DFT results

Q: What does HSEsol give for BaZnOSe (Cmcm)?
A: The ΔHf is -1.93 eV atom⁻¹.

Q: What does crystal optics for second-harmonic generation (r2SCAN's bands, shifted to HSE06's gap) give for ZnIn2Te4 (zinc indium telluride) (I-4) (wavelength: 10600)?
A: The spatial walk-off in the optimum phase-matching direction for SHG of 10600 nm light is 0.1 °, the birefringence at 10600 nm is 0.014 and the shortest phase-matching SHG output wavelength is 2891 nm.

Task: estimate the AMSET without the carriers' screening of phonons (r2SCAN's bands fitted to HSE06's, with spin-orbit coupling) result for In3AsSe3 (Cm).
Answer: fraction of electron scattering due to polar phonons in the pure crystal at 600 K 97 %, best-to-worst-axis S²σ ratio at 600 K from AMSET, at the electron concentration that maximizes the best-axis S²σ 1.6, peak n-type thermoelectric power factor S²σ at 600 K along the most favorable axis, from AMSET 4.3 μW/(cm K²), electrical conductivity at an electron concentration of 10¹⁹ cm⁻³ and 600 K (AMSET) 172 S/cm and electron mobility at n = 10¹⁹ cm⁻³ and 600 K (AMSET) 107 cm²/(V s)

Task: estimate the HSE result for Bi4Te3S3 (Cm).
Answer: theoretical energy band gap 0.64 eV
In the lab, Bi2Te1.5S1.5 (alloy, R-3m) shows a band gap of 0.2 eV (ARPES at 10-80 K).

Q: What does r2SCAN with independent particles and HSE06's gap, at 589 nm give for tetragonal lanthanum oxyfluoride?
A: The birefringence at 589 nm (if below the direct band gap) is 0.046 and the real part of the refractive index at 589 nm (provided the direct gap exceeds the photon energy) is 1.82.

Task: estimate the strained cells' stresses (r2SCAN+rVV10) result for Rb2SeS2 (Cmc21).
Answer: longitudinal (P-wave) modulus fed into AMSET 35 GPa

Q: What does r²SCAN give for Ba2GaGeP (P21/m)?
A: The κL along the highest-κ direction at 300 K (r2SCAN, BTE) is 3.38 W/(m·K).

Task: estimate the Boltzmann equation in r2SCAN result for Ag3PTe2S2 (Pmn21).
Answer: r2SCAN average phonon linewidth-to-frequency ratio at 300 K 12.3 %

Task: estimate the HSE result for Bi10Te3 (R-3m).
Answer: theoretical energy band gap 0.00 eV

Q: What does r2SCAN, from the optical spectrum give for 312 MAX phase Ti3SnC2?
A: The Drude plasma energy ħω_p is 4.00 eV.

Task: estimate the r2SCAN+rVV10 result for chalcopyrite lithium indium selenide (I-42d).
Answer: density 4.48 g/cm³, E_compound − E_competing phases -57 meV per atom and cohesion energy 3.44 eV atom⁻¹
As measured, LiInSe2 (orthorhombic, Pna21) has a density of 4.47 g/cm³.

Q: What does PBEsol, with HSE06's band energies give for SrSc2Se4 (Fd-3m)?
A: The acoustic-phonon contribution to the hole resistivity, to the nearest 5% is 10 %, the hole transport lifetime τtr is 4 fs, the full-matrix-element hole mobility along the axis where it is largest is 3 cm²/(V s), the abs(S) at nh = 10¹⁸ cm⁻³ (same model) is 660 uV/K, the density of states effective mass m*d of holes from HSE06 bands is 7.33 m0 and the μW for holes is 61 cm²/(V s).